DFT results

Cs4SnTeS3 (Imm2), ordered, space group Cm, 33% unlike pairs
functional: LDA
remark: doubtful
directional harmonic mean hole mass ⟨1/m_h*⟩⁻¹: 2.078 m_0

SnSSe (R3m), +1.6% axial strain in the [1-100] direction
functional: LDA
V/N: 24.1 Å³/atom

ZnScAlO4 (Imma), at the lattice parameters of ZnGaAlO4
functional: r²SCAN
incompressibility: 248 GPa

HfCo2PtSi4 (Pm)
functional: GGA-PBEsol
remark: doubtful: it includes the strain energy of another functional's geometry
formation energy: -0.52 eV/atom

WMo (R-3m)
functional: PBE+rVV10L
remark: doubtful: it includes the strain energy of another functional's geometry
relative energy vs. the P4/mmm polymorph: 403.1 meV/atom

PbBiFeTiO6 (Imm2), -1.5% biaxial (100) strain at constant perpendicular cell length
functional: GGA-PBEsol
magnetic moment: 0.50 Bohr magnetons per atom

24R-silicon carbide
functional: rev-vdW-DF2
V/N: 10.4 Å³/atom
experimental value: volume 10.37 Å³/atom (24-layer polytype, diffraction)

PbHgZn6S8 (P3m1)
functional: LDA
remark: doubtful: it includes the strain energy of another functional's geometry
formation energy: -0.70 eV/atom